Computed values

Compound; Space group; Case; observed; Theory; Remark; Atomic volume [Å³/atom]
Ge4SSe2Te; Pm; -1.5% axial strain in the [100] direction; -; rev-vdW-DF2; -; 24
Ge2IrNi3Si2; Pm; +2% (001) biaxial strain; -; revPBE; -; 14
IrCo2NiGe2; P-4m2; -; -; DFT-PBE; -; 14
O2Sc2Te; I4/mmm; -; -; DFT-PBE; -; 16
CoCu3; R-3m; -; -; MEAM (force field); -; 12
HgTe; F-43m; -; volume = 34.01 Å³/atom (diffraction); DFT (LDA); -; 34
CrGe3Y; P63/mmc; -; -; WC; -; 18
N8Si3Zr3; R3; -1.5% (0001) biaxial strain; -; MACE-MPA-0 (machine-learned potential); -; 12
Ag6CuLiO4; C2; -1% (010) biaxial strain; -; DFT-PBE; doubtful: the cells may differ in a second way, such as a distortion that only some of them made, so their differences needn't come from the stated change; 15
MgO2Zn; P3m1; -3% (0001) biaxial strain; -; rigid-ion Morse (force field); -; 12
zinc-blende SiGe; F-43m; -0.5% biaxial strain in the (001) plane; -; DFT-r2SCAN; -; 21
Co5CuPt2; P3m1; -; -; DFT-PBEsol; -; 12
Cd2S5Zn3; R3m; -; -; PET-OMAD-S (machine-learned potential); -; 21
AsIn3Sb2; Cm; ordered Cm structure; -; DFT-PBE; -; 34
BaO6Zr3; P4/mmm; -; -; SevenNet-0 (machine-learned potential); -; 15
C15 ZrZn2; Fd-3m; -; volume = 16.86 Å³/atom (diffraction); MACE-MPA-0 (machine-learned potential); -; 17
Te; Pm-3m; -2% axial strain in the [110] direction; unstrained Te (P3121): volume = 33.99 Å³/atom (diffraction); DFT-r2SCAN; -; 32
C3Ge2Pb; P3m1; -; -; DFT-PBEsol; -; 14
CoS4Sn2Zn; P4/mmm; -; -; PET-OMat-S (machine-learned potential); -; 25
In2GaAs3; P63mc; -; -; DFT (LDA); -; 26
Co2NiSi6; I4/mmm; -2% uniaxial strain along [100]; -; DFT-PBE; -; 13
O5WZr; Pmn21; +2.4% (010) biaxial strain; -; PET-OMAD-S (machine-learned potential); -; 15
CuPt-ordered GaInSb2; -; -1% (0001) biaxial strain; -; PET-OMat-S (machine-learned potential); -; 33
O6PbSrTiZr; F-43m; -; -; SevenNet-l3i5 (machine-learned potential); -; 14
RuS8Ta4; P-3m1; +1.5% (0001) biaxial strain; -; PBE+D3(BJ); -; 18
HfN2Ti; P-3m1; -; -; DFT-PBE; -; 11
m-B3Ni4; -; +2% (100) biaxial strain; unstrained B3Ni4 (C2/c): volume = 8.52 Å³/atom (diffraction); vdW-DF-C09; -; 9
perovskite KO3Ta; -; +1.6% (001) biaxial strain; unstrained KO3Ta (Pm-3m): volume = 12.69 Å³/atom (298 K, diffraction); DFT-PBE; -; 13
CeHf3Si4; Pm; -; -; DFT-r2SCAN; -; 18
RuNiAl3; I4mm; -; -; PET-OMat-S (machine-learned potential); -; 13
wurtzite LaN; -; -; LaN (Fm-3m): volume = 18.30 Å³/atom (diffraction); DFT-PBEsol; -; 21
rock-salt SnTe; -; -; volume = 31.55 Å³/atom (diffraction); DFT-r2SCAN; -; 32